ordered Cd0.6Hg0.4Se0.2Te0.8 (R3m, rhombohedral); HSE06; calculated VBM–CBM gap: 0.52 eV
GeSb (Fm-3m); r2SCAN (remark: doubtful); mean magnitude of the group velocity on the Fermi surface: 14.92 10⁵ m/s
PtMoZr2 (Fm-3m, cubic); HSE06; V/N: 18.1 Å^3/atom
Sc2Te3 (R-3c, rhombohedral); r2SCAN (remark: without LO-TO splitting); highest phonon wavenumber at q = 0 (without LO–TO splitting): 262 cm^-1
Sn2HfS6 (P-31m, trigonal); HSE03+SOC; calculated direct gap Eg,dir: 1.561 eV
SbInSe2Te (Cm, monoclinic); r²SCAN+D3(BJ) (remark: doubtful: the gap is so narrow that the bands may be crossed or inverted); calculated direct gap Eg,dir: 0.160 eV
Bi2SrO6 (P-31m, trigonal); r2SCAN; cell parameter a: 5.571 Å; c: 5.366 Å; density: 6.926 g/cc; nearest-neighbor distance averaged over all atoms: 2.163 Å; vs experiment: a = 5.541, c = 5.34 Å (diffraction)
NaBO2 (I-42d, tetragonal); r2SCAN; calculated direct gap Eg,dir: 7.326 eV
ordered PbSe0.25Te0.75 (P4/mmm, tetragonal); MACE-MPA-0 (machine-learned potential); V/N: 34.2 Å^3/atom
Ga2CuAsSe2 (I-4m2, tetragonal), cell parameters taken from CuGa2AsTe2; HISS; calculated VBM–CBM gap: 0.68 eV
ordered Ta0.5Nb0.5Pt (C2/m, monoclinic), ε_biax = +2.4% in the (001) plane; LDA; calculated VBM–CBM gap: 0.00 eV
ZnN2F2 (C2/m), at 1 GPa; rVV10; softest optical mode frequency at q = 0 (negative if unstable): 70.93 cm^-1
In2GaAlSb2P2 (P1); WC; directional harmonic mean hole mass ⟨1/mh*⟩⁻¹: 0.093 m0
Mg2HgBeTe4 (R3m, rhombohedral); LDA; V/N: 29.8 Å^3/atom
Sr2SeH2 (I4/mmm); PET-OMAD-S (machine-learned potential); softest optical mode frequency at q = 0 (negative if unstable): 86.80 cm^-1
CdSiBr6 (R-3); PBEsol (remark: doubtful); ⟨ε∞⟩: 5.567; directionally averaged long-wavelength refractive index: 2.359
Zn6AgBa (P4/mmm, tetragonal); HSE06; calculated VBM–CBM gap: 0.00 eV
NbPt2S5Se (P3m1); rVV10; elastic constant C33: 38.69 GPa; elastic constant C44: 19.11 GPa; νH: 0.244
SnTi2PbO6 (Amm2, orthorhombic), ε_biax = +2.4% in the (001) plane; r2SCAN; softest optical mode frequency at q = 0 (negative if unstable): 58.62 cm^-1; ⟨ε∞⟩: 6.102; directionally averaged long-wavelength refractive index: 2.470
PtCoF6 (R-3, rhombohedral), ε_biax = -1.6% in the (10-10) plane; HSE06 (remark: doubtful: two programs disagree under PBEsol); calculated VBM–CBM gap: 3.69 eV
TeSe3O8 (Ama2, orthorhombic), -2% [010] uniaxial strain; rVV10; softest optical mode frequency at q = 0 (negative if unstable): -30.78 cm^-1
Zn2Cu2Ca (I4/mmm, tetragonal); PBEsol; E_form: -0.14 eV per atom
Li4Sr3SnPbN6 (Cm); MS0 (remark: doubtful: the cell isn't fully relaxed); calculated direct gap Eg,dir: 1.431 eV
damiaoite (In2Pt), +0.75% [110] uniaxial strain; MACE-MPA-0 (machine-learned potential) (remark: without LO-TO splitting); highest phonon wavenumber at q = 0 (without LO–TO splitting): 131 cm^-1
Cd4CsP3 (P4/mmm, tetragonal); PET-OMat-S (machine-learned potential); V/N: 27.0 Å^3/atom
TiCu3LiTe4 (P-43m, cubic), ε_biax = +3% in the (111) plane; HSEsol+SOC (remark: without LO-TO splitting); highest phonon wavenumber at q = 0 (without LO–TO splitting): 303 cm^-1
ordered Mg0.75Hg0.25Se (R-3m, rhombohedral); PBEsol; softest optical mode frequency at q = 0 (negative if unstable): -33.24 cm^-1
BeCd4S4Se (R3m); PBEsol; V/N: 23.2 Å^3/atom
Cu2Al3 (P-3m1), on the lattice of Ru2Al3; r2SCAN; nearest-neighbor distance averaged over all atoms: 2.490 Å; ⟨d⟩ from the Cu site to its 11 NNs: 2.655 Å
PtV8 (I4/mmm, tetragonal); HSE06; calculated VBM–CBM gap: 0.00 eV
GaAlSrGe2 (I-4m2, tetragonal); HSE06; density of states N(E) averaged over approximately EF ± 0.2 eV: 0.165 states/eV per atom
SrLiN (P42/mmc, tetragonal); PET-MAD-S 1.6 (machine-learned potential); E_form: -0.65 eV per atom